Calculated properties

We ran DFT-PBEsol on AuInS2 in P3m1 (remark: without LO-TO splitting) and found that its highest zone-center phonon frequency is 291 cm-1.
When GeSc2SeTe3 in Imm2 is calculated with PET-OMAD-S (machine-learned potential) (remark: without LO-TO splitting), the highest zone-center phonon frequency is 223 cm-1.
When In2SSe in R3m is calculated with SevenNet-0+D3(BJ) (machine-learned potential) (remark: without LO-TO splitting), the highest zone-center phonon frequency is 270 cm-1.
When 2H-Te2W in P6_3/mmc is calculated with rev-vdW-DF2 (remark: without LO-TO splitting), the highest zone-center phonon frequency is 235 cm-1.
When TiMo in Cmmm is calculated with DFT-PBE (remark: without LO-TO splitting), the highest zone-center phonon frequency is 229 cm-1.
When BaNb2O6 in P4/mmm is calculated with MACE-MPA-0 (machine-learned potential) (remark: without LO-TO splitting), the highest zone-center phonon frequency is 821 cm-1.
When Ho3N4Sc in Pm-3m is calculated with SevenNet-l3i5 (machine-learned potential) (remark: not the ground state; without LO-TO splitting), the highest zone-center phonon frequency is 455 cm-1.
When CSn in F-43m (lattice parameters set to WC values) is calculated with DFT-PBEsol (remark: without LO-TO splitting), the highest zone-center phonon frequency is 751 cm-1.
When ScInN2 in R-3m (+3.6% biaxial strain in the (0001) plane) is calculated with PET-OMat-S (machine-learned potential) (remark: without LO-TO splitting), the highest zone-center phonon frequency is 511 cm-1.
When Sn (beta-Sn, body-centred tetragonal, I41/amd) is measured, the highest zone-centre phonon is 125.1 cm⁻¹ (300 K, Raman scattering). We ran PET-OMAD-S (machine-learned potential) on Sn in Cmcm (remark: without LO-TO splitting) and found that its highest zone-center phonon frequency is 192 cm-1.
We ran SevenNet-l3i5 (machine-learned potential) on HfSi7C8 in P3m1 (remark: without LO-TO splitting) and found that its highest zone-center phonon frequency is 885 cm-1.
We ran PET-OMat-S (machine-learned potential) on CuGaSSe in Cc (remark: without LO-TO splitting) and found that its highest zone-center phonon frequency is 318 cm-1.
We ran MACE-MPA-0 (machine-learned potential) on AgInOS in R3m (remark: without LO-TO splitting) and found that its highest zone-center phonon frequency is 308 cm-1.
We ran PET-OMat-S (machine-learned potential) on LiBiGe2O6 in P4/mmm (at 12 GPa) (remark: without LO-TO splitting) and found that its highest zone-center phonon frequency is 913 cm-1.
When Be4S3Se in P-43m is calculated with DFT-PBEsol (remark: without LO-TO splitting), the highest zone-center phonon frequency is 658 cm-1.
When LiAsI4 in C2/m is calculated with r2SCAN+D3(BJ) (remark: without LO-TO splitting), the highest zone-center phonon frequency is 252 cm-1.
In the lab, Si3N4 (P63/m) shows a highest zone-centre phonon of 1047 cm⁻¹ (Raman). When beta-Si3N4 in P63/m is calculated with MACE-MPA-0+D3(BJ) (machine-learned potential) (remark: without LO-TO splitting), the highest zone-center phonon frequency is 1005 cm-1.
When CdSe2Zn in P3m1 (6 GPa) is calculated with Stillinger-Weber (force field) (remark: without LO-TO splitting), the highest zone-center phonon frequency is 345 cm-1.
We ran MACE-MPA-0+D3(BJ) (machine-learned potential) on Hf2SSe3 in P3m1 (-0.5% biaxial strain parallel to (0001)) (remark: without LO-TO splitting) and found that its highest zone-center phonon frequency is 307 cm-1.
We ran DFT-PBE on N2SiZn in P3m1 (remark: without LO-TO splitting) and found that its highest zone-center phonon frequency is 986 cm-1.
Experiment gives unstrained NiS (R3m) a highest zone-centre phonon of 370 cm⁻¹ (Raman). When alpha-NiS (+1.2% biaxial strain parallel to (11-20)) is calculated with DFT-PBEsol (remark: without LO-TO splitting), the highest zone-center phonon frequency is 285 cm-1.
When a free-standing 2D crystal of CdI2 (biaxial strain ε∥ = +3%) is calculated with DFT-PBEsol (remark: without LO-TO splitting), the highest zone-center phonon frequency is 136 cm-1.
We ran DFT-r2SCAN on cubic perovskite CdCsF3 (remark: without LO-TO splitting) and found that its highest zone-center phonon frequency is 375 cm-1.
We ran rigid-ion Morse (force field) on MnGeO3 in R3c (remark: doubtful; without LO-TO splitting) and found that its highest zone-center phonon frequency is 939 cm-1.